SevenNet-0 (machine-learned potential) gives B33 CuZr (uniaxially strained by +1% along [001]) an atomic volume of 18 Å3/atom.

PBE+D3(BJ) predicts that AlBP2 [P-3m1] (at 1.5 GPa) has a change in cell volume of -1.540 %.

DFT (PBE) gives Lu4MnGa12 [Im-3m] an atomic volume of 18 Å3/atom.

r2SCAN meta-GGA predicts that Sc2GaAlO6 [Cm] (uniaxially strained by -3% along [010]) has an atomic volume of 11 Å3/atom.

MACE-MPA-0 (machine-learned potential) gives Pb4SSe3 [Pmmm] an incompressibility of 45 GPa.

GFN1-xTB (tight binding) gives W3HfS4Se4 [P-6m2] an incompressibility of 55 GPa.

Experimentally, NaSb (P21/c) has a band gap of 0.82 eV. HSEsol gives NaSb [F-43m] a calculated band gap E_g of 0.0 eV.

DFT-LDA gives SiGe3 [C2/m] a calculated band gap E_g of 0.3 eV.

DFT (PBE) gives Ge3Si3N8 [Imm2] (sheared by +0.75% between the [001] and [010] axes) a mean distance to the closest neighbouring atom of 1.870 angstrom, a smallest first-neighbour distance of nitrogen of 1.804 angstrom and a longest N bond length in the first coordination shell of 2.016 angstrom.

In the lab, unstrained NbC (Fm-3m) shows a volume of 11.16 Å³/atom (diffraction). PET-MAD-S 1.6 (machine-learned potential) predicts that rock salt niobium carbide [Fm-3m] (+0.8% biaxial strain parallel to (001)) has an atomic volume of 12 Å3/atom.

DFT (PBEsol) gives BaSrGa4Te8 [C2] an atomic volume of 33 Å3/atom.

r2SCAN meta-GGA gives Co2Au2In3Al3 [Pm] (-2.4% biaxial strain in the (001) plane) (remark: doubtful) an electronic density of states near the Fermi level (within about 0.2 eV) of 0.326 states/eV per atom.

DFT (PBE) gives MnGa4 [Im-3m] (+1.5% uniaxial strain along [111]) a magnetic moment per atom of 0.0 μ_B/atom.

DFT (PBE) gives FeO (iron(II) oxide) [Fm-3m] a magnetic moment per atom of 2.0 μ_B/atom.

DFT (PBE) predicts that Ti3C2Ge [P63/mmc] (+2.4% biaxial strain parallel to (0001)) has a lattice strain Δd/d_0 of the (0001) planes of -1.284 %.

Experiment gives unstrained NaF (Fm-3m) a band gap of 11.5 eV (approximate value). PBE0@PBE gives rock salt sodium fluoride (sheared by +1.5% between the [001] and [110] axes) a calculated band gap E_g of 8.9 eV.

PET-OMAD-S (machine-learned potential) gives SnGeSiN4 [Cm] an incompressibility of 231 GPa.

PET-MAD-S 1.6 (machine-learned potential) gives Ru3Al [Immm] (remark: without LO-TO splitting) a maximum zone-center phonon frequency (no LO-TO splitting) of 389 cm⁻¹.

When unstrained BN (P63/mmc) is measured, the volume is 9.04 Å³/atom (diffraction). DFT-LDA predicts that h-boron nitride (uniaxially strained by -0.75% along [0001]) has an atomic volume of 8 Å3/atom.

DFT (PBE) predicts that AlF3 (aluminum fluoride) [Pm-3m] (uniaxially strained by +3% along [001]) (remark: without LO-TO splitting) has a maximum zone-center phonon frequency (no LO-TO splitting) of 638 cm⁻¹.

PET-OMAD-S (machine-learned potential) predicts that Ti3TaSi2Ge2 [Pmmm] has a softest optical mode frequency at q = 0 (negative if unstable) of -40.60 cm⁻¹.

DFT (PBE) predicts that ScZr3Al12 [P4mm] has an electronic density of states near the Fermi level (within about 0.4 eV) of 0.289 states/eV per atom.

MACE-MPA-0 (machine-learned potential) gives EuPdRuAs2 [P4/nmm] a single-crystal elastic constant C44 of 43.08 GPa.

DFT-LDA predicts that epsilon-Ag3Sn (uniaxially strained by -1.6% along [001]) has an electronic density of states near the Fermi level (within about 0.2 eV) of 0.256 states/eV per atom, a strain energy of 0.816 meV per atom and a uniaxial stress (+ tensile, − compressive) of -1.110 GPa.

optB88-vdW predicts that WMoSe4 [P-6m2] (+2.25% biaxial strain in the (0001) plane) has a strain energy of 13.29 meV per atom and an average in-plane normal stress (+ tensile, − compressive) of 4.378 GPa.

Experiment gives W3Si (Pm-3n) a density of 16.2 g/cm³ (X-ray). r2SCAN meta-GGA gives W3Si [P42/nbc] a ρ of 16.10 g/cm3, a mean distance to the closest neighbouring atom of 2.519 angstrom, a lattice parameter a of 9.875 angstrom, a cell length c of 4.905 angstrom and a d_avg (W site to first-shell neighbours) of 2.877 angstrom.

Experiment gives Cr2O3 (R-3c) a band gap of 3.3 eV (mostly optical). DFT (PBEsol) predicts that Cr2O3 [R-3c] (remark: not the ground state) has a calculated band gap E_g of 0.6 eV.

Experimentally, unstrained SnO2 (rutile, P42/mnm) has a highest zone-centre phonon of 782 cm⁻¹ (single crystal, B2g, Raman active). PET-OMat-S (machine-learned potential) gives SnO2 (tin dioxide) [P42/nmc] (at the lattice parameters of ZrO2) (remark: without LO-TO splitting) a maximum zone-center phonon frequency (no LO-TO splitting) of 678 cm⁻¹.

DFT (PBE) predicts that LiAgF2 [P4/mmm] (remark: doubtful) has a hole effective mass m_h* harmonically averaged over directions of 1.217 m_0.

SCAN predicts that HfMn6Sn4Ge2 [P6/mmm] has a calculated band gap E_g of 0.0 eV.

In the lab, Nb2O5 (U3O8 type) shows a band gap of 3.3 eV. PBE+D3(BJ) predicts that Nb2O5 (niobium pentoxide) [P21/m] has a calculated band gap E_g of 2.7 eV.

r2SCAN meta-GGA gives Ca2ZrNbO6 [I4/m] an atomic volume of 13 Å3/atom.